Calculated properties

B₅P₃Sb₂ (No. 160) by SCAN → formation energy 0.02 eV/atom
TaVS₅ (No. 107) by PET-OMAD-S (machine-learned potential) → lowest optical phonon at the zone centre (negative if imaginary) -44.67 cm⁻¹
ordered Ba₀.₅Ca₀.₅ZrO₃ (No. 123) by SevenNet-0 (machine-learned potential) → formation energy -3.18 eV/atom
PtAuSn8 (C222), +2.4% biaxial strain in the (010) plane by PET-OMAD-S (machine-learned potential) → volume 24.7 Å³/atom
ordered Hf₀.₅Ti₀.₅O₂ (No. 119), +1.6% biaxial strain in the (001) plane by LDA → calculated smallest direct gap 2.438 eV
KMgCO₃F (No. 187) by r2SCAN (remark: doubtful) → hole mass (harmonic mean over directions) 1.651 m_e
MoW₂N₃ (No. 139), at 2 GPa by LDA → density of states within about 0.2 eV of the Fermi level 0.308 states/eV per atom
Pb3GeTe4 (P4/mmm) by PBEsol → volume 31.6 Å³/atom
RuCo₂NiSi₈ (No. 12) by r2SCAN → formation energy -0.38 eV/atom
ordered Sc₀.₅Al₀.₅N (No. 160) by PW91 → mean electronic relative permittivity 5.917, long-wavelength refractive index (mean over directions) 2.432, birefringence (extraordinary less ordinary index) -0.060
HgIn₂Te₄ (No. 39) by PET-OMat-S (machine-learned potential) → volume 37.5 Å³/atom; vs expt.: HgIn2Te4 (I-4): volume 33.81 Å³/atom (diffraction)
Ti₅C₂N₃ (No. 12), +1% biaxial strain in the (001) plane by PET-OMat-S (machine-learned potential) → energy relative to the unstrained cell 3.300 meV/atom, mean in-plane stress, positive in tension 5.292 GPa
BaSb₂Fe₂O₇ (No. 155) by r2SCAN → net magnetic moment 0.00 μB/atom
TlPbI₃ (No. 63) by HSE06@PBE → calculated smallest direct gap 2.782 eV; vs expt.: band gap 2.3 eV
ordered Sn₀.₂Si₀.₃Ge₀.₅ (No. 160), +1.5% uniaxial strain along [0001], other dimensions held by PBE → mean distance to the nearest neighbour 2.492 Å, shortest distance from Sn to its first shell of neighbours 2.610 Å, longest distance from Sn to its first shell of neighbours 2.711 Å
NiAs-type MgSe by PBE → formation energy -1.23 eV/atom; vs expt.: MgSe (phase not stated): formation enthalpy -272.9 kJ/mol
CdBiSe₂Cl, 2D sheet by HSE06@PBE → ionization energy 6.16 eV
rock-salt GeSe by PBEsol → volume 21.4 Å³/atom; vs expt.: GeSe (Pnma): volume 22.91 Å³/atom (diffraction)
ordered In₀.₅Ga₀.₅Se (No. 160), at 6 GPa by LDA → lowest optical phonon at the zone centre (negative if imaginary) 52.26 cm⁻¹
SnO (No. 31), +2% uniaxial strain along [001], other dimensions held by PBEsol+D3(BJ) → calculated band gap 1.25 eV; vs expt.: unstrained SnO (P4/nmm): band gap 0.7 eV
ordered Ge₀.₆₂₅Si₀.₃₇₅ (No. 156), +0.5% uniaxial strain along [11-20] by PW91 → volume 22.6 Å³/atom
rock-salt CsF, at 1 GPa by LDA → calculated band gap 5.57 eV; vs expt.: CsF (Fm-3m) at ambient pressure: band gap 9.8 eV (single crystal, direct)
ordered Al₀.₅Ga₀.₅CuO₂ (No. 164) by PBEsol → density 5.726 g/cm³, mean distance to the nearest neighbour 1.875 Å, lattice constant a 2.912 Å, lattice constant c 11.37 Å, mean distance from the Al site to its 6 nearest neighbours 1.930 Å
Pt3NiGe2Si2 (Pm), +1.6% biaxial strain in the (010) plane by SevenNet-0 (machine-learned potential) → energy relative to the unstrained cell 1.815 meV/atom, mean in-plane stress, positive in tension 1.171 GPa
TiSiO₄ (No. 65) by rigid-ion Morse (force field) → lowest optical phonon at the zone centre (negative if imaginary) 38.80 cm⁻¹
SrSbNO₂ (No. 140) by PW91 (remark: doubtful) → density of states within about 0.4 eV of the Fermi level 0.115 states/eV per atom
WZ AlAs by LDA (remark: without LO-TO splitting) → highest zone-center phonon frequency 366 cm-1; vs expt.: AlAs (zinc blende, F-43m): highest zone-centre phonon 363 cm⁻¹ (Raman)
W₂AgPt (No. 25), on the lattice of W2CoPt by PBEsol → density of states within about 0.2 eV of the Fermi level 0.460 states/eV per atom, mean Fermi velocity 4.300 10⁵ m/s
ordered SnSe₀.₅Te₀.₅ (No. 123), +2.25% biaxial strain in the (100) plane by PBEsol → energy relative to the unstrained cell 8.537 meV/atom, mean in-plane stress, positive in tension 2.047 GPa
Mg4SnSiO8 (F-43m) by SCAN → formation energy -2.81 eV/atom
rock-salt KCl (No. 225) by HSE06@PBE → calculated band gap 6.33 eV; vs expt.: band gap 8.7 eV
Hf₂TiMoN₄ (No. 160), +1.5% biaxial strain in the (11-20) plane by PET-OMAD-S (machine-learned potential) → volume 10.7 Å³/atom